DFT-r2SCAN run on LiHgS (space group I4/mmm) finished: formation energy = -0.76 eV/atom
r2SCAN+rVV10 run on LiYSe2 (space group R-3m) finished: static dielectric constant = 17.4
DFT-HSE06 run on Li3NbO4 (space group P2_1/m, monoclinic) finished: calculated least direct gap = 4.99 eV
DFT-PBE run on F4InNa (space group Cmc2_1, orthorhombic) finished: magnetic moment = 0.00 μB/atom
DFT-r2SCAN run on Al3B6Cr8 (space group Cmmm, orthorhombic) finished: density = 5.61 g/cm³, energy above competing phases = 45 meV/atom, cohesive energy = 4.79 eV/atom, states at Fermi level = 0.34 per eV per atom
r2SCAN+rVV10 run on Tl2CdInTe5 (space group Imm2) finished: volume = 34.5 Å³/atom
r2SCAN, from the optical spectrum run on CaAlSi3 (space group P3m1), wavelength: 200, thickness: 10 finished: plasma energy of the free electrons = 4.93 eV
DFT-HSE06 run on Cs2LiBiBr6 (space group Fm-3m) finished: calculated band gap = 3.69 eV
DFT-r2SCAN run on HfRe (space group Pm-3m) finished: formation energy = -0.34 eV/atom
r2SCAN+rVV10 run on Br6LiMgY (space group P312, trigonal) finished: highest vibration at Γ, without the longitudinal shift = 272 cm⁻¹, strongest Raman line between 120 and 400 cm⁻¹ = 167 cm⁻¹, scattering efficiency of the strongest Raman line between 120 and 400 cm⁻¹ = 116.0 10⁻⁹ per cm and steradian, scattering efficiency of all the Raman lines between 120 and 400 cm⁻¹, longitudinal ones aside = 209.7 10⁻⁹ per cm and steradian, share of the strongest Raman line between 120 and 400 cm⁻¹ in the spectrum's area = 39 %
r2SCAN+rVV10 run on B2Rh3Sc (space group P6/mmm, hexagonal) finished: highest plasma frequency = 4.72 eV, ratio of the highest to the middle plasma frequency = 1.3
linear response in PBEsol run on GaGeMo (space group I4mm, tetragonal) finished: electron-phonon coupling λ = 0.49
r2SCANh run on chalcopyrite CuGaS2 finished: calculated band gap = 2.03 eV [observed: band gap = 2.4 eV (chalcopyrite, direct)]
DFT-r2SCAN run on KPO3 (space group P21/c) finished: magnetic moment = 0.00 μB/atom
r2SCAN+U run on CuCrO2 (space group R-3m) finished: electron effective mass = 1.13 m_e
DFT-r2SCAN run on As2Te3 (space group P2_1/c, monoclinic) finished: electron effective mass = 0.71 m_e [observed: electron mass = 0.36 m_e (density-of-states)]
DD-r2SCANH with spin-orbit coupling run on Al3CsO5 (space group C2/c, monoclinic) finished: excess of the least direct gap over the band gap by DD-r2SCANH = 0.00 eV
r2SCAN+rVV10 run on Cs2KSbBr6 (space group Fm-3m) finished: formation energy = -1.50 eV/atom
r2SCAN+rVV10 run on NaAuTe (space group Pmma) finished: volume = 28.1 Å³/atom [observed: NaAuTe (P63/mmc): volume = 25.54 Å³/atom (diffraction)]
DFT-HSE06 run on AgP2 (space group P2_1/c, monoclinic) finished: formation energy = -0.05 eV/atom [observed: formation enthalpy = -11 kcal/mol (298 K)]
DFT-r2SCAN run on AuInMg (space group F-43m, cubic) finished: formation energy = -0.47 eV/atom
r2SCAN+rVV10 run on Cs2InGaBr6 (space group Fm-3m) finished: formation energy = -1.36 eV/atom
an optimally tuned hybrid (PBE-based, with a spin-orbit correction) run on Ag2Ca3LiP3 (space group Amm2, orthorhombic) finished: calculated excess of the least direct gap over the band gap, by the optimally tuned hybrid = 0.00 eV
r2SCAN+rVV10 run on As2GeZn (space group Pna2_1, orthorhombic) finished: electron effective mass = 0.22 m_e